Calculated properties

Task: estimate the DFT-r2SCAN result for monoclinic PdTb₆Se₅ (space group C2/m).
Answer: mean atomic volume 24.2 Å^3/atom

Task: estimate the HSE06+D3 result for rhombohedral AsTe₇S₁₆ (space group R3̄m).
Answer: formation enthalpy 0.15 eV/atom

Q: What does r2SCAN+rVV10, against HSE06's band edges give for antimony at the germanium position in orthorhombic GeSe₂ (space group Fdd2)?
A: The donor ionization energy is 1.56 eV, the acceptor ionization energy is 1.35 eV and the min(E_T − E_V, E_C − E_T) for the deepest defect level is 1.13 eV.

Task: estimate the DFT-r2SCAN result for monoclinic MoSr₃N₄ (space group C2/c) (anion: N).
Answer: hydrolysis reaction energy ΔE for NH₃ generation -1.60 eV per H₂O

Q: What does r2SCAN, averaged at 300 K, over all directions give for monoclinic WBi₂O₆ (space group C2/m)?
A: The average hole effective mass is 2.76 m₀.

Q: What does DFT-HSE06 give for CsSmSiS4 (space group P212121) (remark: 4f levels left out)?
A: The calculated direct band gap is 3.91 eV and the calculated SOC-corrected band gap is 3.88 eV.

Task: estimate the DFT-r2SCAN result for the (100) surface plane of rhombohedral TiZn₈Mg₁₈O₂₇ (space group R3̄m).
Answer: vacuum work function 2.22 eV

Q: What does r2SCANh give for monoclinic W₈BeMg₁₅O₄₀ (space group Cm)?
A: The calculated SOC-corrected band gap is 3.69 eV, the crystal density is 5.49 g/cm3 and the E_hull (compound itself excluded from the hull) is 92 meV atom⁻¹.

Task: estimate the DFT-r2SCAN result for the (001) surface of Ca3Al2Si2 (space group Immm).
Answer: surface energy σ 0.56 J/m^2

Q: What does r2SCAN+rVV10 give for tetragonal SnY₂Te (space group P4/mmm)?
A: The crystal density is 5.98 g/cm3, the E_hull (compound itself excluded from the hull) is 19 meV atom⁻¹, the atomization energy per atom is 4.94 eV/atom and the N(E_F) is 0.24 per eV per atom.

Q: What does DFT-HSE06 give for monoclinic Ti₇YSi₈O₂₈ (space group C2)?
A: The calculated band-gap energy is 2.92 eV.

Task: estimate the DFT-r2SCAN result for monoclinic RuAu₄SrBa₈O₁₆ (space group Cm) (remark: the magnetic order is undecided).
Answer: highest magnetic moment on any atom 1.26 μB and volume magnetization μ_0M 0.04 T

Q: What does DFT-r2SCAN give for Sc2Sn3O9 (space group P63/mcm) (remark: without LO-TO splitting)?
A: The highest Γ-point phonon frequency is 762 cm^-1.

Q: What does DFT-r2SCAN give for the (101̄1) surface plane of rhombohedral Co₁₇Zr₂ (space group R3̄m)?
A: The surface energy σ is 2.33 J/m^2.

Q: What does DFT-r2SCAN give for CaMg3Ag2 (space group P6/mmm)?
A: The formation enthalpy is -0.18 eV/atom.

Task: estimate the HSE06, as a correction to r2SCAN+rVV10 result for the (112̄0) surface plane of rhombohedral FeMg₂BiO₆ (space group R3) (remark: from the mean of two faces 0.3 eV apart; a learned potential puts a cut that couldn't be used 0.22 J/m² lower).
Answer: HSE06 ionisation potential (IP) 7.26 eV and HSE06 electron affinity of the most stable surface 4.73 eV

Q: What does DFT-r2SCAN give for Ga2SiSe (space group Pna21)?
A: The formation enthalpy is -0.30 eV/atom.

Task: estimate the DFT-r2SCAN result for orthorhombic RuSm₂ (space group Pnma).
Answer: mean atomic volume 25.0 Å^3/atom

Q: What does DFT-r2SCAN give for trigonal VTi₂C₃ (space group P3̄m1)?
A: The direction-averaged CLTE at 300 K (full QHA with r2SCAN) is 6.8 10⁻⁶/K and the proportion of the positive part of the thermal expansion coefficient α at 300 K cancelled by phonons with Grüneisen parameter γ < 0, from the r2SCAN functional is 0.00 %.

Task: estimate the evGW0 result for tetragonal AuCs₄Cl₃ (space group P4/mmm).
Answer: calculated band-gap energy 4.51 eV

Q: What does r2SCAN+rVV10 give for triclinic Sn₈AuAg₁₅Te₁₆Se₈ (space group P1)?
A: The formation enthalpy is -0.14 eV/atom.

Task: estimate the r2SCAN+rVV10 result for the (001) surface plane of monoclinic HgAg₂SiTe₂S₂ (space group C2).
Answer: surface energy σ 0.41 J/m^2

Q: What does r2SCAN+D4 give for Mo2SeS3 (space group P3m1)?
A: The modulus of rigidity is 37 GPa and the Young modulus is 90 GPa.

Experimentally, MgGeO3 (Pbca) has an optical gap of 5.68 eV (polycrystal, 295 K, diffuse reflectance).
Task: estimate the DD-RSH-CAM with spin-orbit coupling result for ilmenite-type MgGeO3 (space group R-3).
Answer: calculated band-gap energy 7.33 eV

Q: What does the study of a defect (r2SCAN, against HSE06's band edges) give for Mn on Ti's site in Pb5Zr3Ti2O15 (space group Cm)?
A: The E_f(defect) at E_F = (E_V + E_C)/2 for the most favorable chemical potentials is 0.22 eV.

Task: estimate the DFT-r2SCAN result for the (11-20) surface of Sc3Mg3Pt2 (space group P-62m).
Answer: surface energy σ 1.28 J/m^2

Task: estimate the the study of a defect (r2SCAN+rVV10, against HSE06's band edges) result for gallium at the zinc position in orthorhombic Zn₄CdTe₄Se (space group Imm2).
Answer: E_f(defect) at E_F = (E_V + E_C)/2 for the most favorable chemical potentials 0.38 eV and defect formation energy E_f (most stable site, E_F at mid-gap, growth conditions favoring the defect) 0.35 eV

Q: What does DFT-r2SCAN give for the (101̄0) surface plane of hexagonal TaTi₅ (space group P6̄2m)?
A: The r2SCAN E_ads(CH₄, molecular) is -0.20 eV.

Q: What does an optimally tuned hybrid (PBE-based, with a spin-orbit correction) give for Cu2InBS4 (space group I-4)?
A: The min. direct gap minus E_g (optimally tuned hybrid DFT) is 0.00 eV.

In the lab, SnNiSc (Pnma) shows a volume of 18.03 Å³/atom (diffraction).
Q: What does r2SCAN+rVV10 give for hexagonal SnNiSc (space group P6̄2m)?
A: The mean atomic volume is 17.4 Å^3/atom.

Q: What does r2SCAN+rVV10 give for monoclinic KHgO₃C₃N₃ (space group P2₁/c)?
A: The modulus of rigidity is 7.2 GPa and the Young modulus is 19.3 GPa.

Task: estimate the ensemble Monte Carlo (on r2SCAN's valleys corrected by HSE06) result for tetragonal Ca₃BN₃ (space group P4/mmm) (bands: hse06, direction: fastest, kelvin: 300, field: 100, length: 50).
Answer: electron v_d,max 1.79 10⁷ cm/s, applied field needed to bring electrons to 90% of their highest drift velocity 270 kV/cm, electric field at peak electron drift velocity 400 kV/cm, relative decrease in electron velocity between the peak-velocity field and twice that field 23 %, electron v_d (100 kV/cm) 0.94 10⁷ cm/s and mean electron energy ⟨E⟩ (F = 100 kV/cm) 0.053 eV